Simulation summary

RuCuAl2 (Cmme), Pt substituting for Cu, 1 in 8 by PBEsol -> lattice parameter along the a axis 5.080 Å, b 8.140 Å, c lattice constant 5.124 Å, average distance from the dopant site to its 12 nearest neighbors 2.697 Å, volumetric strain based on volume per atom 0.861 %
wurtzite aluminum arsenide, (11-20)-oriented surface, 4.0 Å thick film by MS2 (remark: doubtful: it includes the strain energy of another functional's geometry) -> γ_surf 0.7 J/m²
Sn2Si6C7Ge (P3m1) by PBEsol -> density of states within about 0.4 eV of the Fermi energy 0.113 states/eV per atom
ferrous chloride (R-3m), sheet, 2-layer-thick film by PBEsol -> density of states within about 0.2 eV of the Fermi energy 0.854 states/eV per atom, spin polarization near the Fermi level -100 %, largest local magnetic moment (spin contribution) 3.403 μ_B
B6N5P (R3), neutral B-on-P antisite, 48-atom cell, from the pure elements by SevenNet-l3i5 (machine-learned potential) -> E_f -0.8 eV
rocksalt lithium chloride, (1 1 0)-oriented surface, 3.6 Å thick film by PBE -> E_vac − E_CBM 1.8 eV
Sr4Se3S (Pm-3m) by r2SCAN -> crystallographic density Dx 4.270 g cm⁻³, average distance from each atom to its closest neighbor 3.111 Å, lattice parameter along the a axis 6.222 Å, average bond length from Se to its 6 closest atoms 3.111 Å, average bond length from S to its 6 closest atoms 3.111 Å
orthorhombic tridymite (silica) (C2221), (1 1 0)-oriented surface, 13.2 Å thick film by PBE -> ionization potential 6.5 eV; vs experimental value: SiO2 (amorphous): ionisation energy 9.4 eV
Bi5SbNi6 (R32) by PBE (remark: doubtful: it includes the strain energy of another functional's geometry) -> ΔHf -0.1 eV atom⁻¹
InGa2Al2As5 (Cm), (0 1 0)-oriented surface, 6.2 Å thick film by PBE -> ionization potential 5.1 eV
AcOBr (P4/nmm) by r2SCAN -> volume 23 A^3/atom; vs experimental value: volume 22.62 Å³/atom (diffraction)
CdInAlO4 (R3m) by PBE -> min. optical phonon freq. at Γ (imag. as negative) 69.62 cm⁻¹
zincblende tantalum carbide, (1 1 0)-oriented surface, 8.4 Å thick film by LDA -> average distance from each atom to its closest neighbor 2.023 Å, height difference between the highest and lowest nuclei in the film 6.859 Å, separation of the closest pair of atoms 1.998 Å
W3Re (R-3m), (0001)-oriented surface, 4.5 Å thick film by r2SCAN -> computed band gap 0.0 eV; vs experimental value: bulk W3Re (A15, Pm-3n): band gap 0 eV (a metal, no gap)
Al2BAs3 (P3m1), Ge substituting for B (site 2 of 2), 1 in 6 by PBE (remark: doubtful: it includes the strain energy of another functional's geometry) -> substitutional energy -1.3 eV
hcp nickel (P63/mmc), (0001)-oriented surface, 8.0 Å thick film by LDA -> electron work function 5.5 eV; vs experimental value: Ni (phase not stated): work function 5.22 eV (one particular crystal face)
Sn2GeSiO8 (P2/m) by rigid-ion Morse (force field) -> modulus of rigidity (Hill average) 129.2 GPa, VRH Young's modulus 331.2 GPa, highest Gamma-point phonon wavenumber of the calculated cell 927.8 cm⁻¹, νH 0.282, longitudinal sound velocity vl (polycrystalline) 8.265 km/s, polycrystalline transverse sound velocity 4.555 km/s
Na2PtH4 (I4/mmm) by PBE -> ΔHf -0.4 eV atom⁻¹
MgTe3 (P-421m), (1 0 0)-oriented surface, 11.7 Å thick film by HSE06 (remark: doubtful: the cells may differ in a second way, such as a distortion that only some of them made, so their differences needn't come from the stated change) -> E_vac − E_CBM 4.2 eV
B4 zinc oxide by HSE06@PBE -> computed direct gap Eg,dir 2.564 eV; vs experimental value: band gap 3.35 eV (wurtzite, 300 K, direct)
ReSTe (F-43m), (0 0 1)-oriented surface, 5.1 Å thick film by PBE+rVV10L (remark: doubtful: it includes the strain energy of another functional's geometry) -> γ_surf 0.7 J/m²
zincblende cadmium sulphide, (1 1 0)-oriented surface, 6.2 Å thick film by PBE+D3 -> E_vac − E_CBM 3.8 eV; vs experimental value: CdS (P63mc): electron affinity 4.5 eV
CoCuAl (F-43m), (110) surface, 5.9 Å film by PBE (remark: doubtful) -> magnetization M 0.3 Bohr magnetons per atom
Sc2InAl2N5 (C2/m) by PBEsol -> separation of the closest pair of atoms 2.047 Å
Sc2InGaO6 (R3), Pb-on-Ga substitution, substituted fraction x = 1/4 by PBEsol -> total spin magnetic moment of the cell 1 μ_B, largest local magnetic moment (spin contribution) 0.237 μ_B
titanium monosilicide (Cmmm), (0 1 0)-oriented surface, 8.2 Å thick film by PBE -> electron work function 3.6 eV
MgZn4O5 (Cm) by PBE+D3 -> electron effective mass m* 0.19 m_e
HfSi5N8 (Pm) by r2SCAN -> computed largest eigenvalue gap in the neighborhood of the Fermi level 3.335 eV, computed highest occupied to lowest unoccupied eigenvalue gap 3.335 eV
WSiC2 (R3m), neutral C-on-W antisite, 28-atom cell, from the pure elements by PET-MAD-S 1.6 (machine-learned potential) -> E_f 2.9 eV
NaCu2 (Fd-3m), Zn substituting for Cu, 1 in 16 by r2SCAN -> lattice parameter along the a axis 7.172 Å, average distance from the dopant site to its 6 nearest neighbors 2.547 Å, volumetric strain based on volume per atom 0.880 %
Zr2CN (P4/mmm) by PET-OMAD-S (machine-learned potential) -> formation energy referenced to the Fm-3m phases of ZrN and ZrC -58.84 meV/atom
Ru2GeSi, (100) film, around 10 Å in thickness by PBEsol -> electron work function 4.7 eV